NbPtCu4 in F-43m by PBEsol+DMFT -> calculated energy gap 0.00 eV
PdFeOTe in P4/nmm, -1.5% uniaxial strain along [110], other dimensions held by MACE-MPA-0 (machine-learned potential) -> E_strain 2.836 meV per atom, uniaxial stress (tension positive) -3.514 GPa
Sr2Au2ZnSi5 in Amm2, uniaxial strain ε = -1% along [100] by MACE-MPA-0 (machine-learned potential) -> frequency of the lowest Γ-point optical mode (negative values denote imaginary frequencies) 60.49 1/cm
Nb5Fe in P4/mmm by SevenNet-l3i5 (machine-learned potential) -> enthalpy of formation 0.01 eV per atom
Au2Al2SeS3 in C2 by PBEsol (remark: without LO-TO splitting) -> ω_max(Γ) 420 1/cm
CoPdAg2In in P3m1 by LDA (remark: doubtful: it includes the strain energy of another functional's geometry) -> enthalpy of formation 0.27 eV per atom
KTlCu4Nb2S8 in Pm by HSE06 (remark: doubtful: the cell and its end members may not have kept one structure) -> formation energy referenced to the Ama2 phases of KCu2NbS4 and TlCu2NbS4 0.048 meV per atom
HfTa2V3N6 in P-6m2 by HISS -> volume 9.5 Å3/atom
LiLaTe2 in P-3m1 by HSE12 -> calculated energy gap 1.96 eV
BAlNAs in R3m by HSE06 -> volume 12.4 Å3/atom
AsSeCl in C2/m by LDA -> electron band mass 0.29 m0
Ge4SSeTe2 in R3m, pressure: 3 GPa by SevenNet-l3i5 (machine-learned potential) -> volume 23.2 Å3/atom
wurtzite-stannite Cu2HgGeS4 by vdW-DF3-opt2 (remark: doubtful: it includes the strain energy of another functional's geometry) -> enthalpy of formation -0.37 eV per atom
Rh in P63/mmc by GFN1-xTB (tight binding) -> volume 14.3 Å3/atom [measured: Rh (Fm-3m): volume 13.75 Å³/atom (diffraction)]
HfNbRuN3 in P312 by PET-OMat-S (machine-learned potential) -> c44 78.50 GPa, Hill-averaged Poisson ratio 0.360, polycrystalline longitudinal sound velocity 5.996 km s⁻¹, shear sound speed (polycrystalline) 2.802 km s⁻¹, Debye characteristic temperature from elastic data 422.1 K
Cd3Hg3SeTe5 in Pmm2 by OFR2 (remark: doubtful: it includes the strain energy of another functional's geometry) -> enthalpy of formation -0.33 eV per atom